Experimentally, unstrained Cs2LiYCl6 (Fm-3m) has a volume of 28.82 Å³/atom (diffraction).
Q: What does DFT-PBE give for CLYC (Cs2LiYCl6) (-1% equibiaxial strain in (110))?
A: The average volume per atom is 29.5 Å3/atom.

Task: estimate the MACE-MPA-0+D3(BJ) (machine-learned potential) result for InGa3TeSe3 [No. 156] (+2.4% [1-100]/[11-20] shear strain).
Answer: lowest optical phonon frequency at Γ (imaginary shown as negative) 20.56 cm⁻¹